BiVSe4 (Cm), at 0.5 GPa by PBE+D3(BJ) => average volume per atom 22.8 A^3/atom
Sn4CuAu3 (#51), +2% uniaxial strain along [001] by DFT (PBEsol) => average volume per atom 21.6 A^3/atom
bcc Nb, -1.5% biaxial strain in the (001) plane by DFT (PBEsol) => average volume per atom 17.2 A^3/atom [measured: unstrained Nb (Im-3m): volume 18.07 Å³/atom (diffraction)]
PbCaTi2O6 (P4/mmm) by DFT (PBEsol) => average volume per atom 11.7 A^3/atom
Co9NbTaTi (#99) by DFT (PBE) => average volume per atom 11.8 A^3/atom
1T-TiSe2 (P-3m1), at 2 GPa by GFN1-xTB (tight binding) (remark: doubtful: it relaxed to a cell whose proportions differ from the given one's by over 8%) => average volume per atom 18.8 A^3/atom [measured: TiSe2 (P-3m1) at ambient pressure: volume 21.60 Å³/atom (diffraction)]
Sb (P6/mmm), at 1 GPa by CHGNet 0.3.0 (machine-learned potential) => average volume per atom 29.1 A^3/atom [measured: Sb (R-3m) at ambient pressure: volume 30.21 Å³/atom (299 K, diffraction)]
Sn2Ru (#140), at 20 GPa by DFT (r2SCAN) => average volume per atom 17.5 A^3/atom [measured: Sn2Ru (I4/mcm) at ambient pressure: volume 19.37 Å³/atom (diffraction)]
In2Na3F5 (#139) by SevenNet-l3i5 (machine-learned potential) => average volume per atom 17.9 A^3/atom
MoWCrO9 (#10) by DFT (PBE) => average volume per atom 14.5 A^3/atom
face-centered cubic Au by DFT (r2SCAN) => average volume per atom 17.5 A^3/atom [measured: volume 16.88 Å³/atom (293 K, diffraction)]
AlIn2P2As (#44), -1% uniaxial strain along [010] by DFT (PBEsol) => average volume per atom 24.3 A^3/atom
Cd2AsF (#187) by SevenNet-0 (machine-learned potential) => average volume per atom 24.0 A^3/atom
B27 TiSi by DFT (r2SCAN) => average volume per atom 14.7 A^3/atom
LiWRu2 (Fm-3m) by DFT (PBEsol) => average volume per atom 13.4 A^3/atom
AlFeBi2O6 (#148), +1% biaxial strain in the (0001) plane by DFT (PBE) => average volume per atom 12.1 A^3/atom
PbSi2Ge3 (Cm) by PET-OMAD-S (machine-learned potential) => average volume per atom 24.2 A^3/atom
Li2MnV3O8 (R3m), at 4 GPa by DFT (PBE) => average volume per atom 10.0 A^3/atom
Mo5W3N8 (#156), +0.8% uniaxial strain along [0001] by DFT (r2SCAN) => average volume per atom 10.1 A^3/atom
Ho (#194) by MS2 => average volume per atom 32.3 A^3/atom [measured: volume 31.12 Å³/atom (diffraction)]
Nb4TiZrN6 (#5), +0.8% biaxial strain in the (001) plane by DFT (r2SCAN) => average volume per atom 10.9 A^3/atom
Pb2NCl (#166), at 3 GPa by SevenNet-0 (machine-learned potential) => average volume per atom 21.9 A^3/atom
GaTi6Sb (#187), at 10 GPa by DFT (PBE) => average volume per atom 15.9 A^3/atom
zinc-blende InP, +2% uniaxial strain along [111] by RPBE => average volume per atom 27.4 A^3/atom [measured: unstrained InP (F-43m): volume 25.27 Å³/atom (diffraction)]
cubic BiLi3 by DFT (r2SCAN) => average volume per atom 18.6 A^3/atom
NaCl-type TbSe by DFT (PBEsol) => average volume per atom 23.6 A^3/atom [measured: volume 23.65 Å³/atom (diffraction)]
CrPtO2 (#12), +1.5% uniaxial strain along [001] by DFT (PBE) => average volume per atom 11.3 A^3/atom
WVO4 (Cmmm), +2.4% uniaxial strain along [100] by WC => average volume per atom 10.6 A^3/atom
Ta6AsP5 (#189) by PET-OMat-S (machine-learned potential) => average volume per atom 16.1 A^3/atom
Ti6ZrN7 (#12), +0.75% biaxial strain in the (001) plane by DFT (PBEsol) => average volume per atom 9.8 A^3/atom
HfZrGe2O8 (C222) by DFT (PBEsol) => average volume per atom 12.4 A^3/atom
Re2Se4Cl5 (P1) by rev-vdW-DF2 => average volume per atom 26.9 A^3/atom